First-principles data

| Formula | Space group | System | Theory | Remark | Result | experiment |
|---|---|---|---|---|---|---|
| rhombohedral Na₂SnMoO₆ | #148 | - | DFT (PBEsol) | - | directionally averaged hole effective mass (harmonic mean) 3.078 m₀ | - |
| monoclinic MgCdPb₂O₄ | #6 | - | DFT (PBE) | - | shortest O–X distance (X in the first shell) 1.941 Å; distance from oxygen to the furthest atom in its first coordination sphere 2.355 Å | - |
| CuGaAl | F-43m | - | SevenNet-l3i5 (machine-learned potential) | without LO-TO splitting | highest Γ-point phonon frequency 232 1/cm | - |
| monoclinic ZrTa₂Nb₃N₆ | #12 | at 8 GPa | DFT (PBEsol) | - | volume 10.5 Å^3/atom | - |
| hexagonal nickel germanide | #194 | - | DFT-LDA | - | average DOS within approximately ±0.2 eV of the Fermi level 0.448 states/eV per atom; Fermi-surface average of vF 7.117 10⁵ m/s; E − E(Pnma) 31.14 meV atom⁻¹ | - |
| monoclinic silicon dioxide | #15 | - | HSE06 hybrid DFT | - | computed band gap Eg 7.33 eV | SiO2 (α-quartz, P3121): band gap 8.9 eV |
| tetragonal LiCuIn₂Se₄ | #82 | - | MACE-MPA-0+D3(BJ) (machine-learned potential) | - | enthalpy of formation -0.65 eV per atom | - |
| orthorhombic NbVSi₂ | #47 | - | DFT (PBEsol) | doubtful: it includes the strain energy of another functional's geometry | enthalpy of formation -0.36 eV per atom | - |
| tetragonal TaWC₂ | #123 | on the lattice of TaNbC2 | DFT (PBE) | - | stiffness matrix element C13 110.8 GPa; stiffness matrix element C33 666.4 GPa; stiffness matrix element C44 154.9 GPa; Poisson's ratio (Voigt–Reuss–Hill average) 0.242; longitudinal wave velocity of the polycrystalline aggregate 6.150 km/s; aggregate shear-wave velocity VS 3.590 km/s | - |
| orthorhombic Cu₃AsP₂Cl₂ | #42 | at 6 GPa | rSCAN | - | average DOS within approximately ±0.2 eV of the Fermi level 0.262 states/eV per atom | - |
| trigonal ordered Ge₀.₂₅Si₀.₇₅C | #156 | - | PET-OMat-S (machine-learned potential) | - | volume 10.9 Å^3/atom | - |
| cubic silver sulfide iodide | #221 | - | DFT (PBE) | - | E − E(R32) 39.20 meV atom⁻¹ | - |
| tetragonal Cu₃In₂GaSe₆ | #115 | - | DFT (PBEsol) | - | volume 23.3 Å^3/atom | - |
| tetragonal Ba₂RuNbO₆ | #123 | +1.5% biaxial strain in the (110) plane | DFT (PBEsol) | - | volume 13.4 Å^3/atom | - |
| ruthenium metal | - | +2% biaxial strain in the (0001) plane, other dimensions held | EAM (force field) | - | E(ε) − E(0) 9.351 meV atom⁻¹; mean in-plane normal stress in the tension-positive convention 5.612 GPa | - |
| LaScO3 | P3m1 | at 4.5 GPa | MACE-MPA-0 (machine-learned potential) | - | volume 13.7 Å^3/atom | LaScO3 (Pnma) at ambient pressure: volume 13.31 Å³/atom (diffraction) |
| orthorhombic nickel monosilicide | #59 | -4.5% uniaxial strain along [001] | DFT (PBEsol) | - | volume 11.1 Å^3/atom | unstrained NiSi (Pnma): volume 12.09 Å³/atom (diffraction) |
| orthorhombic LiSi₂C₄ | #38 | - | DFT (PBE) | - | average DOS within approximately ±0.2 eV of the Fermi level 0.184 states/eV per atom | - |
| tetragonal Li₂NbSe₂ | #115 | +1.6% biaxial strain in the (001) plane | r2SCAN meta-GGA | - | cell parameter a 4.236 Å; unit cell dimension c 5.802 Å; volumetric mass density 4.222 g/cc; average nearest-neighbor distance 2.563 Å; shortest Li–X distance (X in the first shell) 2.588 Å; distance from lithium to the furthest atom in its first coordination sphere 2.588 Å | - |
| NbWS₂Se₂ | - | atomically thin sheet, +0.5% uniaxial strain along a shortest lattice vector | GFN1-xTB (tight binding) | - | average DOS within approximately ±0.2 eV of the Fermi level 0.753 states/eV per atom; E(ε) − E(0) 0.219 meV atom⁻¹; σ2D (uniaxial, tensile positive) 0.351 N/m | - |
| monoclinic HfTaC₂ | #8 | - | RPBE | - | average DOS within approximately ±0.4 eV of the Fermi level 0.255 states/eV per atom | - |
| rhombohedral BTO | - | -1.5% uniaxial strain along [0001] | vdW-DF-cx | - | computed direct band gap 2.446 eV | unstrained BaTiO3 (tetragonal, P4mm): smallest direct gap 3.13 eV (single crystal, 298 K, from k^2 extrapolation, optical absorption edge) |
| TiOsP | P-62m | - | AM05 | - | average DOS within approximately ±0.2 eV of the Fermi level 0.715 states/eV per atom | - |
| monoclinic CoIrRu₂CuAl₅ | #6 | - | revTPSS | doubtful: it includes the strain energy of another functional's geometry | enthalpy of formation -0.66 eV per atom | - |